First-principles data

LiBO2 in Pna21 by G0W0@r²SCAN -> least direct gap by G0W0 from r2SCAN 11.99 eV, excess of the least direct gap over the band gap by G0W0 from r2SCAN 0.40 eV [measured: LiBO2 (P21/c): optical gap 7.56 eV (vacuum-UV transmission cutoff)]
Sn2P2S6 in P-1, start: r²SCAN by G0W0@r²SCAN -> least direct gap by G0W0 from r2SCAN 3.24 eV, excess of the least direct gap over the band gap by G0W0 from r2SCAN 0.11 eV
Na3PS4 in I-43m by G0W0@r²SCAN -> least direct gap by G0W0 from r2SCAN 4.45 eV, excess of the least direct gap over the band gap by G0W0 from r2SCAN 0.00 eV [measured: Na3PS4 (P-421c): band gap 4.05 eV (powder, UV-vis diffuse reflectance)]
Ag2TiBr6 in R3 by G0W0@r²SCAN -> least direct gap by G0W0 from r2SCAN 1.94 eV, excess of the least direct gap over the band gap by G0W0 from r2SCAN 0.00 eV
La2SnO2S3 in Cmc21 by G0W0@r²SCAN -> least direct gap by G0W0 from r2SCAN 3.24 eV, excess of the least direct gap over the band gap by G0W0 from r2SCAN 0.00 eV
KHSO4 in P41, start: r²SCAN by G0W0@r²SCAN -> least direct gap by G0W0 from r2SCAN 9.47 eV, excess of the least direct gap over the band gap by G0W0 from r2SCAN 0.03 eV
AgRhP2S6 in P-31c, start: r²SCAN by G0W0@r²SCAN -> least direct gap by G0W0 from r2SCAN 1.70 eV, excess of the least direct gap over the band gap by G0W0 from r2SCAN 0.04 eV
Li5TcO6 in C2/m by G0W0@r²SCAN -> least direct gap by G0W0 from r2SCAN 3.02 eV, excess of the least direct gap over the band gap by G0W0 from r2SCAN 0.09 eV
MgF2·4H2O in P21/c by G0W0@r²SCAN -> least direct gap by G0W0 from r2SCAN 10.35 eV, excess of the least direct gap over the band gap by G0W0 from r2SCAN 0.17 eV
Sm2ZrS5 in Pnma by G0W0@r²SCAN (remark: 4f levels left out) -> least direct gap by G0W0 from r2SCAN 2.22 eV, excess of the least direct gap over the band gap by G0W0 from r2SCAN 0.00 eV
YHfNbO6 in Pc, start: r²SCAN by G0W0@r²SCAN -> least direct gap by G0W0 from r2SCAN 5.46 eV, excess of the least direct gap over the band gap by G0W0 from r2SCAN 0.04 eV
Na2AuP in Cmcm, start: r²SCAN by G0W0@r²SCAN -> least direct gap by G0W0 from r2SCAN 1.00 eV, excess of the least direct gap over the band gap by G0W0 from r2SCAN 0.04 eV
Ba3Lu2O6 in I4/mmm by G0W0@r²SCAN -> least direct gap by G0W0 from r2SCAN 4.01 eV, excess of the least direct gap over the band gap by G0W0 from r2SCAN 0.00 eV
KSc2InSe4 in P2/m, start: r²SCAN by G0W0@r²SCAN -> least direct gap by G0W0 from r2SCAN 1.83 eV, excess of the least direct gap over the band gap by G0W0 from r2SCAN 0.19 eV
K2NaSbS3 in Cc, start: r²SCAN by G0W0@r²SCAN -> least direct gap by G0W0 from r2SCAN 4.42 eV, excess of the least direct gap over the band gap by G0W0 from r2SCAN 0.07 eV
LuHfN2Br in R-3m, start: r²SCAN by G0W0@r²SCAN -> least direct gap by G0W0 from r2SCAN 3.01 eV, excess of the least direct gap over the band gap by G0W0 from r2SCAN 0.27 eV
TlPt2S3 in P-3m1 by G0W0@r²SCAN -> least direct gap by G0W0 from r2SCAN 1.37 eV, excess of the least direct gap over the band gap by G0W0 from r2SCAN 0.07 eV
ScOI in Pmmn by G0W0@r²SCAN -> least direct gap by G0W0 from r2SCAN 4.56 eV, excess of the least direct gap over the band gap by G0W0 from r2SCAN 0.17 eV
LaPdSbO6 in P312, start: r²SCAN by G0W0@r²SCAN -> least direct gap by G0W0 from r2SCAN 3.80 eV, excess of the least direct gap over the band gap by G0W0 from r2SCAN 0.03 eV
Li2(BF4)F in I41/amd by G0W0@r²SCAN -> least direct gap by G0W0 from r2SCAN 13.38 eV, excess of the least direct gap over the band gap by G0W0 from r2SCAN 0.10 eV
LiBF4 in Cmcm by G0W0@r²SCAN -> least direct gap by G0W0 from r2SCAN 14.70 eV, excess of the least direct gap over the band gap by G0W0 from r2SCAN 0.08 eV
rock-salt CaS in Fm-3m, start: r²SCAN by G0W0@r²SCAN -> least direct gap by G0W0 from r2SCAN 5.33 eV, excess of the least direct gap over the band gap by G0W0 from r2SCAN 0.91 eV [measured: smallest direct gap 5.3 eV]
BaHf(BO3)2 in R-3m, start: r²SCAN by G0W0@r²SCAN -> least direct gap by G0W0 from r2SCAN 6.94 eV, excess of the least direct gap over the band gap by G0W0 from r2SCAN 0.00 eV
LaTaO4 in Cmc21, start: r²SCAN by G0W0@r²SCAN -> least direct gap by G0W0 from r2SCAN 5.58 eV, excess of the least direct gap over the band gap by G0W0 from r2SCAN 0.22 eV